Crystal & Space group & Case & Functional & Remark & Result & observed \\
\hline
SnGeSi6 & Cm & +1.6% biaxial strain in the (010) plane, other dimensions held & DFT-PBE & - & E$_{strain}$ 6.449 meV per atom; ⟨σ$_∥$⟩ (tension positive) 2.822 GPa & - \\
InSbNP & P3m1, trigonal & - & PBE+D3(BJ) & - & lattice constant a 3.623 Å; c lattice constant 7.922 Å; theoretical density 5.191 g/cm³; nearest-neighbor distance averaged over all atoms 2.339 Å & - \\
YLuO$_3$ & P3m1, trigonal & - & DFT-PBEsol & - & Hill shear modulus 50.09 GPa; Hill-averaged Young's modulus 136.0 GPa; elastic stiffness constant C$_{11}$ 272.3 GPa; elastic stiffness constant C$_{12}$ 159.7 GPa; elastic stiffness constant C$_{13}$ 106.1 GPa & - \\
MnCoNi2 & Pmmm & - & DFT (LDA) & - & electronic density of states near the Fermi level (within about 0.4 eV) 1.416 states/eV per atom; highest spin magnetic moment among all atomic sites 2.733 μ_B & - \\
GeTa$_4$C$_4$Sn & Imm2, orthorhombic & - & DFT-PBEsol & - & electronic density of states near the Fermi level (within about 0.2 eV) 0.628 states/eV per atom & - \\
Na$_2$PNO$_6$ & Pm, monoclinic & - & SevenNet-0 (machine-learned potential) & - & volume per atom 14.6 Å^3/atom & - \\
InAl$_5$P$_6$ & P3m1, trigonal & - & MACE-MPA-0+D3(BJ) (machine-learned potential) & - & ΔH$_f$ -0.49 eV atom⁻¹ & - \\
CsRbSc$_2$Se$_4$ & C2/m, monoclinic & -1.5% uniaxial strain along [001], other dimensions held & SevenNet-0 (machine-learned potential) & - & E$_{strain}$ 1.328 meV per atom; longitudinal stress in uniaxial tension (+) or compression (−) -0.982 GPa & - \\
rutile SnO2 & P42/mnm & +1% uniaxial strain along [001] & SevenNet-l3i5+D3(BJ) (machine-learned potential) & without LO-TO splitting & top zone-centre optical mode 742 1/cm & unstrained SnO2 (rutile, P42/mnm): highest zone-centre phonon 776 cm⁻¹ (single crystal, B2g, Raman) \\
Sn$_3$SiO$_8$ & Immm, orthorhombic & - & DFT-r2SCAN & - & lattice constant a 6.151 Å; unit-cell parameter b 6.546 Å; c lattice constant 6.565 Å; theoretical density 6.435 g/cm³; nearest-neighbor distance averaged over all atoms 1.901 Å & - \\
trigonal tellurium & P3$_1$21, trigonal & - & PBE+D3(BJ) & without LO-TO splitting & top zone-centre optical mode 127 1/cm & highest zone-centre phonon 141 cm⁻¹ (Raman at room temperature) \\
germanium selenide (GeSe) & - & 2D form, -0.5% biaxial strain in its plane & DFT-PBE & - & calculated bandgap 2.31 eV & - \\
Heusler AuAgZn$_2$ & - & +0.8% biaxial strain in the (001) plane & DFT-PBE & without LO-TO splitting & top zone-centre optical mode 159 1/cm & - \\
wurtzite InN & P63mc & +1.5% biaxial strain in the (10-10) plane & GFN1-xTB (tight binding) & - & volume per atom 17.7 Å^3/atom & unstrained InN (P63mc): volume 15.39 Å³/atom (diffraction) \\
tantalum pentoxide (Ta$_2$O$_5$) & Pbam, orthorhombic & - & DFT-PBE & - & calculated smallest direct gap 3.030 eV & Ta2O5 (Amm2): band gap 4.0 eV (powder, diffuse reflectance) \\
CuZnO$_2$ & R3m, rhombohedral & - & MACE-MPA-0 (machine-learned potential) & - & bulk modulus B$_0$ 119 GPa & - \\
HfTaC$_2$ & P4/mmm, tetragonal & at 10 GPa & PET-OMAD-S (machine-learned potential) & - & volume per atom 11.1 Å^3/atom & - \\
CoNiSn & P3m1, trigonal & - & DFT-PBEsol & - & magnetization M 0.18 μ_B/atom & - \\
HfNb3O8 & Pmmm & - & DFT-PBE & - & volume per atom 12.3 Å^3/atom & - \\
Ta$_3$NiSi$_4$ & Pm, monoclinic & - & PET-OMat-S (machine-learned potential) & - & bulk modulus B$_0$ 176 GPa & - \\
Zn$_2$Sc$_2$O$_5$ & P6$_3$/mmc, hexagonal & - & SevenNet-0 (machine-learned potential) & - & volume per atom 12.7 Å^3/atom & - \\
L10 NiFe & P4/mmm & -0.75% uniaxial strain along [001] & DFT-PBE & - & lattice constant a 2.522 Å; c lattice constant 3.546 Å; theoretical density 8.432 g/cm³; nearest-neighbor distance averaged over all atoms 2.515 Å; shortest Fe nearest-neighbour distance 2.515 Å; largest Fe–ligand distance in the first coordination shell 2.522 Å & unstrained NiFe (tetrataenite, P4/mmm): density 8.275 g/cm³ (calculated from cell); unstrained NiFe (tetrataenite, tetraauricupride type, P4/mmm): a = 2.533, c = 3.582 Å (primitive tetragonal cell, Z=1) \\
Mg2SnSiN4 & C2 & - & revTPSS & - & electron band mass 0.23 m₀ & - \\
CaSnTi$_2$O$_6$ & P4/mmm, tetragonal & - & MACE-MPA-0 (machine-learned potential) & - & elastic stiffness constant C$_{44}$ 84.55 GPa & - \\